Calculations on SiSn (space group P3m1) with PBE yield a volume per atom of 27.9 A^3/atom.

With r2SCAN, we obtain for tetragonal ordered PbGe0.5Si0.5O4 (space group I-4) (on the lattice of Sn2GeSiO8) (remark: doubtful: the result may have an error that comes from the set-up or the analysis) an avg. 1NN shell distance (Pb site) of 2.182 Å.

Calculations on tetragonal ScCdRbN2 (space group P-4m2) with GW (G₀W₀@PBE) yield a calculated electronic band gap of 0.88 eV.

Calculations on trigonal ordered CdS0.5Se0.5 (space group P3m1) (+1% biaxial strain in the (0001) plane) with Stillinger-Weber (force field) yield a strain energy per atom of 2.020 meV/atom and a mean in-plane stress σ_∥ (positive = tensile) of 1.216 GPa.

Calculations on tetragonal ordered Hf0.75Ti0.25S2 (space group I-42m) (at 6 GPa) with CHGNet 0.3.0 (machine-learned potential) yield a volume per atom of 19.0 A^3/atom.

Calculations on orthorhombic ordered Sn0.75Si0.25O2 (space group Cmmm) (+1% biaxial strain in the (100) plane) with PBE0@PBE yield a calculated lowest direct band-gap energy E_dir of 3.393 eV.

With HSE06, we obtain for trigonal Pb3Sr2BaO9 (space group P-3m1) (on the lattice of BaSr2Ti3O9) a calculated lowest direct band-gap energy E_dir of 2.381 eV.

With PET-MAD-S 1.6 (machine-learned potential), we obtain for Ta2NbSi6 (space group C222) (+2.4% uniaxial strain along [010]) a strain energy per atom of 7.406 meV/atom and a uniaxial stress (+ tensile, − compressive) of 6.801 GPa.

Calculations on orthorhombic ordered Ba0.5Sr0.5ZrO3 (space group Cmmm) with SevenNet-0 (machine-learned potential) yield a formation enthalpy of -3.25 eV atom⁻¹.

In experiments on InAs (cubic, F-43m), the formation enthalpy is -58 kJ/mol. With revPBE, we obtain for rock-salt InAs (space group Fm-3m) a formation enthalpy of -0.06 eV atom⁻¹.

With HSE06, we obtain for trigonal ordered CuIn0.5Ga0.5O2 (space group P-3m1) (at 12 GPa) a calculated lowest direct band-gap energy E_dir of 3.322 eV.

With PBEsol, we obtain for tetragonal BiThSe (space group P4/nmm) an electronic DOS in a window of about ±0.2 eV centered on the Fermi energy of 0.504 states/eV per atom.

With PBEsol, we obtain for monoclinic CoFeK2Se4 (space group C2) (+1.2% biaxial strain in the (001) plane) a net spin moment of 0.13 μB/atom.

In the lab, unstrained TiH2 (phase not stated) shows a band gap of 0 eV (a metal, no gap). Calculations on cubic titanium hydride (TiH2) (space group Fm-3m) (on the lattice of ZrH2) with LDA yield a calculated electronic band gap of 0.00 eV.

With PBEsol, we obtain for Ga3AsSb2 (space group Imm2) (on the lattice of In3AsSb2) a lowest zone-center optical phonon frequency (negative if imaginary) of 60.84 cm-1.

With vdW-DF-C09, we obtain for rhombohedral La2RuBiO6 (space group R3) (remark: doubtful: it relaxed to a cell whose proportions differ from the given one's by over 8%) a volume per atom of 14.4 A^3/atom.

Calculations on trigonal VGaCGe (space group P3m1) with MACE-MPA-0 (machine-learned potential) (remark: without LO-TO splitting) yield a maximum zone-center phonon frequency (no LO-TO splitting) of 516 cm-1.

Calculations on hexagonal Ca3SSe2 (space group P-6m2) (P-6m2 order with 38% unlike pairs) with PBE yield a volume per atom of 25.7 A^3/atom.

Experiment gives BN (F-43m) a band gap of 6.2 eV (zinc blende, soft x-ray emission spectroscopy). With GW (G₀W₀@PBE), we obtain for c-boron nitride a calculated electronic band gap of 6.03 eV.

Calculations on YHf2Zr (space group P-6m2) with PET-MAD-S 1.6 (machine-learned potential) yield a bulk modulus K of 71 GPa.

Calculations on tetragonal FeLiP (space group P4/nmm) (+3% uniaxial strain along [110]) with TPSS yield an electronic DOS in a window of about ±0.2 eV centered on the Fermi energy of 0.495 states/eV per atom.

Calculations on rhombohedral AlInO3 (space group R32) with PBE yield an electron effective mass of 0.25 m_0.

Calculations on Ge2NF (space group Aem2) (at 4.5 GPa) with rev-vdW-DF2 yield a cell length a of 7.573 Å, a cell length b of 5.366 Å, a unit-cell parameter c of 5.441 Å, a density ρ of 5.355 g/cm^3, a mean nearest-neighbour distance of 1.996 Å and a shortest bond length from Ge to its first coordination sphere of 1.949 Å.

Calculations on rhombohedral VTiSi (space group R3m) (at 6 GPa) with r2SCAN yield an electronic DOS in a window of about ±0.4 eV centered on the Fermi energy of 0.804 states/eV per atom.

Calculations on orthorhombic ordered Zn0.5Hg0.5S0.75Se0.25 (space group Pmm2) (-0.8% uniaxial strain along [100]) with SevenNet-l3i5+D3(BJ) (machine-learned potential) yield a volume per atom of 23.2 A^3/atom.

Calculations on trigonal ordered Cd0.5Mg0.5S0.5Se0.5 (space group P3m1) (+1.5% uniaxial strain along [1-100], other dimensions held) with r2SCAN yield a harmonic average of the effective mass of holes over crystal directions of 0.478 m_0.

With PBE, we obtain for Mg2CdZn5Se8 (space group R3m) a density ρ of 4.619 g/cm^3, a mean nearest-neighbour distance of 2.511 Å, a cell length a of 4.137 Å, a unit-cell parameter c of 81.49 Å and an average of the 4 shortest interatomic distances from the Se site of 2.539 Å.

Calculations on Li6CuZn (space group P-6m2) with LDA (remark: without LO-TO splitting) yield a maximum zone-center phonon frequency (no LO-TO splitting) of 481 cm-1.

With PBEsol, we obtain for hexagonal Ni4FePr (space group P-6m2) a calculated electronic band gap of 0.00 eV.

With PBEsol, we obtain for rhombohedral ordered Mg0.5Zn0.5SiO3 (space group R3) (remark: without LO-TO splitting) a maximum zone-center phonon frequency (no LO-TO splitting) of 770 cm-1.

With HSE06@PBE, we obtain for tetragonal PbSrF4 (space group P4/nmm) a calculated electronic band gap of 5.38 eV.

As measured, MgZn3O4 (alloy, P63mc) has a band gap of 3.83 eV (film, optical absorption). Calculations on MgZn3O4 (space group Pm) (at 4 GPa) with PBE yield a calculated electronic band gap of 1.31 eV.